Simulation summary

Q: What does r²SCAN+U give for ludwigite-type Cu2FeO2(BO3)?
A: The density is 5.12 g/cm³ and the energy above competing phases is 32 meV/atom.

Q: What does r2SCAN meta-GGA give for Ba3As2O6 in P-1?
A: The density is 5.26 g/cm³, the energy above competing phases is -39 meV/atom and the cohesive energy is 5.08 eV/atom.

Experimentally, Y2WO6 (P21/m) has a density of 6630 kg/m³.
Q: What does r2SCAN meta-GGA give for Y2WO6 in I-42m?
A: The density is 5.92 g/cm³, the energy above competing phases is 110 meV/atom and the cohesive energy is 6.91 eV/atom.

Q: What does r2SCAN meta-GGA give for Co4Zn3 in I4/mmm?
A: The shear modulus is 57 GPa and the Young's modulus is 153 GPa.

Task: estimate the r²SCAN+DMFT at 600 K, paramagnetic result for CuNi3O6 in Cmmm.
Answer: instantaneous local moment by DMFT 1.318 μB and paramagnet's gap by DMFT 0.0 eV

In experiments on CoNbO4 (C2/m), the volume is 11.76 Å³/atom (diffraction).
Q: What does BEEF-vdW give for CoNbO4 in C2/m?
A: The volume is 12.2 Å³/atom.

Q: What does r2SCAN meta-GGA give for Li3Al2 in R-3m?
A: The bulk modulus is 39 GPa.

Q: What does r2SCAN meta-GGA give for CaAl2Ge2 in P-3m1?
A: The net moment is 0.00 μB/atom.

Q: What does the RPA on the bulk modulus (on r²SCAN's orbitals) give for Zr6PdZn in Pm-3?
A: The bulk modulus by the RPA is 110.2 GPa.

Task: estimate the r²SCAN+U result for Y2CuGe4O12 in P-1 (remark: the magnetic order is undecided).
Answer: largest atomic moment 0.74 μB, magnetisation 0.05 T and lead of parallel spins over the best other order 0.0 meV per magnetic atom

Task: estimate the G0W0 with spin-orbit coupling result for HgZn2Te3 in Cc.
Answer: computed band gap 1.30 eV

Q: What does r²SCAN+rVV10 give for K2Cu(CO3)2 in Fdd2?
A: The energy of formation is -1.65 eV/atom.

In the lab, LaCrO3 (Pnma) shows an ordered moment of 2.5 μB (orthorhombic perovskite, for Cr, neutron diffraction).
Task: estimate the r²SCAN+U result for orthorhombic LaCrO3.
Answer: largest atomic moment 2.37 μB, magnetisation 0.00 T and lead of parallel spins over the best other order -63.2 meV per magnetic atom

Task: estimate the r2SCAN meta-GGA result for fluorite-type PtGa2 in Fm-3m.
Answer: net moment 0.00 μB/atom

In experiments on KClO4 (Pnma), the band gap is 6.0 eV (approximate value).
Task: estimate the HSE06 hybrid DFT result for KClO4 in Pnma.
Answer: computed least direct gap 8.04 eV

Q: What does r2SCAN meta-GGA give for Hf2NbFe8Al in R3m?
A: The density is 9.29 g/cm³, the energy above competing phases is 31 meV/atom, the cohesive energy is 5.19 eV/atom and the states at Fermi level is 0.55 per eV per atom.

Task: estimate the r2SCAN meta-GGA result for Ti6GaSb in Pm-3.
Answer: density 5.83 g/cm³, energy above competing phases 18 meV/atom, cohesive energy 4.56 eV/atom and states at Fermi level 0.97 per eV per atom

Q: What does r2SCAN meta-GGA give for NiRh2Te4 in C2/m?
A: The net moment is 0.00 μB/atom.

Task: estimate the the RPA on the volume (on r²SCAN's orbitals) result for Al4SiO8 in C2/m.
Answer: volume by the RPA 9.62 Å³ per atom

Q: What does r2SCAN meta-GGA give for RbInTe in Pnma?
A: The computed band gap is 1.14 eV.

Q: What does r2SCAN meta-GGA give for KIrS2 in R-3m?
A: The energy of formation is -0.88 eV/atom.

Q: What does r2SCAN meta-GGA give for the (110) surface of Li2CaSiS4 in I-42m?
A: The surface energy is 0.52 J/m2.

Task: estimate the r2SCAN meta-GGA result for a (22-1) slab of MgBe2Se3 in Cc.
Answer: surface energy 0.66 J/m2

Q: What does r2SCAN meta-GGA give for Fe2CuGe2 in Pmma?
A: The net moment is 0.00 μB/atom.